Within DFT-PBEsol, Pt3Sn2Pb (space group R32) is found to have an electronic DOS in a window of about ±0.4 eV centered on the Fermi energy of 0.402 states/eV per atom, a max. Γ phonon freq. (computed cell) of 185.2 cm⁻¹ and a ΔE_mix vs. P63/mmc PtSn and P63/mmc PtPb of 4.701 meV/atom.
ZnPbBiSb (space group Cc) was studied in hybrid DFT (HSE06), where its electronic DOS in a window of about ±0.4 eV centered on the Fermi energy equals 0.104 states/eV per atom.
the Zr-Ti-Cu-In compound ZrTi2CuIn2 (space group I4/mmm) was studied in HISS, where its electronic DOS in a window of about ±0.4 eV centered on the Fermi energy equals 0.487 states/eV per atom.
cobalt tin silicide (CoSnSi) (space group F-43m) was studied in DFT (LDA), where its electronic DOS in a window of about ±0.4 eV centered on the Fermi energy equals 0.452 states/eV per atom and its ΔE_mix vs. Fm-3m CoSi2 and Fm-3m CoSn2 equals 169.3 meV/atom.
alpha-FeSi2 was studied in hybrid DFT (HSE06), where its electronic DOS in a window of about ±0.4 eV centered on the Fermi energy equals 0.265 states/eV per atom.
tantalum niobium carbide (TaNbC) (space group P-1) was studied in DFT (r2SCAN), where its electronic DOS in a window of about ±0.4 eV centered on the Fermi energy equals 0.306 states/eV per atom.
the Cu-Au-Sn compound CuAu4Sn (space group C2/m) was studied in DFT (r2SCAN), where its electronic DOS in a window of about ±0.4 eV centered on the Fermi energy equals 0.298 states/eV per atom, its Hill-averaged shear modulus G_H equals 19.66 GPa, its E_Hill equals 55.86 GPa, its ν_H equals 0.420, its longitudinal sound speed in the polycrystalline material equals 3.069 km s⁻¹ and its isotropic aggregate V_S equals 1.138 km s⁻¹.
Within hybrid DFT (HSE06), the Ag-Mg-Zn compound AgMgZn4 (space group P-6) is found to have an electronic DOS in a window of about ±0.4 eV centered on the Fermi energy of 0.188 states/eV per atom, a Hill-averaged shear modulus G_H of 35.60 GPa, an E_Hill of 89.67 GPa, a max. Γ phonon freq. (computed cell) of 243.4 cm⁻¹, a ν_H of 0.259 and a longitudinal sound speed in the polycrystalline material of 4.026 km s⁻¹.
the V-Cr-W compound V3Cr2W7 (space group Immm) ((100)-plane biaxial strain: +3.6%, cell clamped out of plane) was studied in DFT (LDA), where its electronic DOS in a window of about ±0.4 eV centered on the Fermi energy equals 0.590 states/eV per atom.
Within hybrid DFT (HSE06), the Li-Mg-Sc-Pt compound LiMgSc2Pt2 (space group P-1) is found to have an electronic DOS in a window of about ±0.4 eV centered on the Fermi energy of 0.506 states/eV per atom, a max. Γ phonon freq. (computed cell) of 486.5 cm⁻¹ and a ΔE_mix vs. Cmcm MgScPt and Cmcm LiScPt of -0.399 meV/atom.
the Cr-Au compound CrAu4 (space group C2/m) was studied in DFT (r2SCAN), where its electronic DOS in a window of about ±0.4 eV centered on the Fermi energy equals 0.366 states/eV per atom and its maximum site-projected spin moment equals 3.911 Bohr magnetons. Experimentally, CrAu4 (Au4X structure, I4/m) has an ordered moment of 3.2 μB (for Cr, literature magnetic measurement).
Within DFT-PBEsol, TaCo2Al3 (space group P4/mmm) is found to have an electronic DOS in a window of about ±0.4 eV centered on the Fermi energy of 0.506 states/eV per atom and a max. Γ phonon freq. (computed cell) of 394.5 cm⁻¹.
CdPbBi2 (space group I-42d) was studied in DFT (r2SCAN), where its electronic DOS in a window of about ±0.4 eV centered on the Fermi energy equals 0.230 states/eV per atom and its max. Γ phonon freq. (computed cell) equals 129.0 cm⁻¹.
Within DFT (r2SCAN), the Zr-Ru-Ir-In compound ZrRuIrIn (space group I-4m2) is found to have an electronic DOS in a window of about ±0.4 eV centered on the Fermi energy of 0.206 states/eV per atom and a max. Γ phonon freq. (computed cell) of 230.7 cm⁻¹.
the Mg-Y-Ni compound MgY2Ni (space group Cmmm) was studied in WC, where its electronic DOS in a window of about ±0.4 eV centered on the Fermi energy equals 0.809 states/eV per atom.
Within HSE12, Ti6Ru2CoNiCu2 (space group I4mm) is found to have an electronic DOS in a window of about ±0.4 eV centered on the Fermi energy of 0.511 states/eV per atom.